Simulation summary

Task: estimate the LDA result for rock-salt PbSe (Fm-3m).
Answer: polycrystalline longitudinal elastic wave velocity v_l 3.427 km/s, transverse sound velocity v_t of the polycrystalline aggregate 1.929 km/s and elastic-constant Debye temperature T_D 211.7 K
In experiments on it, the longitudinal speed of sound is 3200 m/s (300 K, ultrasonic pulse-echo), the transverse speed of sound is 1760 m/s (NaCl type) and the Debye temperature is 138 K (cubic, single crystal).

Q: What does HISS give for BaCo3Pb2 (P6/mmm) (remark: doubtful: the cell isn't fully relaxed)?
A: The polycrystalline longitudinal elastic wave velocity v_l is 2.753 km/s, the transverse sound velocity v_t of the polycrystalline aggregate is 0.923 km/s and the elastic-constant Debye temperature T_D is 108.6 K.

Q: What does PET-OMat-S (machine-learned potential) give for Zr6PtPd (Pm-3)?
A: The polycrystalline longitudinal elastic wave velocity v_l is 4.153 km/s, the transverse sound velocity v_t of the polycrystalline aggregate is 1.680 km/s and the elastic-constant Debye temperature T_D is 207.0 K.

Q: What does HSE06 give for ceria (CeO2) (Fm-3m)?
A: The polycrystalline longitudinal elastic wave velocity v_l is 6.621 km/s, the transverse sound velocity v_t of the polycrystalline aggregate is 3.376 km/s and the elastic-constant Debye temperature T_D is 477.9 K.
Experiment gives it a longitudinal speed of sound of 6.357 km/s (cubic fluorite, ceramic, ultrasonic time of flight in Paris-Edinburgh press), a transverse speed of sound of 3.39 km/s (cubic fluorite, ceramic, ultrasonic time of flight in Paris-Edinburgh press) and a Debye temperature of 455 K (polycrystal, calorimetric, T^3 term of the heat capacity below 10 K).

Q: What does PET-OMat-S (machine-learned potential) give for TiRhCu4 (F-43m)?
A: The polycrystalline longitudinal elastic wave velocity v_l is 5.149 km/s, the transverse sound velocity v_t of the polycrystalline aggregate is 2.511 km/s and the elastic-constant Debye temperature T_D is 358.5 K.

Task: estimate the r2SCAN result for ordered Sc0.5Al0.25Ga0.25N (Pm) (1/1 SL).
Answer: polycrystalline longitudinal elastic wave velocity v_l 7.677 km/s, transverse sound velocity v_t of the polycrystalline aggregate 3.724 km/s and elastic-constant Debye temperature T_D 536.4 K

Q: What does MACE-MPA-0+D3(BJ) (machine-learned potential) give for NaCl-type SrO?
A: The polycrystalline longitudinal elastic wave velocity v_l is 5.868 km/s, the transverse sound velocity v_t of the polycrystalline aggregate is 3.482 km/s and the elastic-constant Debye temperature T_D is 445.5 K.
Measurements on it find a longitudinal speed of sound of 5.761 km/s (240 K, Hill average of single-crystal elastic constants), a transverse speed of sound of 3.49 km/s (240 K, Hill average of single-crystal elastic constants) and a Debye temperature of 437.8 K (rock salt, 298 K, from elastic constants, Hill average of single-crystal elastic constants, ultrasonic pulse).

Task: estimate the PBEsol result for zinc-blende CdSe.
Answer: polycrystalline longitudinal elastic wave velocity v_l 3.599 km/s, transverse sound velocity v_t of the polycrystalline aggregate 1.648 km/s and elastic-constant Debye temperature T_D 181.6 K
When CdSe (P63mc) is measured, the longitudinal speed of sound is 3.57 km/s (single crystal, low temperature, resonant Brillouin scattering), the transverse speed of sound is 1.54 km/s (300 K) and the Debye temperature is 181 K.

Q: What does SevenNet-l3i5 (machine-learned potential) give for half-Heusler YbPtSb?
A: The polycrystalline longitudinal elastic wave velocity v_l is 3.252 km/s, the transverse sound velocity v_t of the polycrystalline aggregate is 1.546 km/s and the elastic-constant Debye temperature T_D is 178.9 K.

Task: estimate the PBEsol result for rock-salt YN.
Answer: polycrystalline longitudinal elastic wave velocity v_l 7.573 km/s, transverse sound velocity v_t of the polycrystalline aggregate 4.641 km/s and elastic-constant Debye temperature T_D 628.4 K

Task: estimate the PBEsol result for FeCo2Ir2ZnGa2 (P4/mmm) (2/2 SL).
Answer: polycrystalline longitudinal elastic wave velocity v_l 5.311 km/s, transverse sound velocity v_t of the polycrystalline aggregate 2.800 km/s and elastic-constant Debye temperature T_D 402.9 K

Task: estimate the PBEsol result for ScTiAu2 (P2/m) (2 + 2 superlattice).
Answer: polycrystalline longitudinal elastic wave velocity v_l 3.847 km/s, transverse sound velocity v_t of the polycrystalline aggregate 1.628 km/s and elastic-constant Debye temperature T_D 210.6 K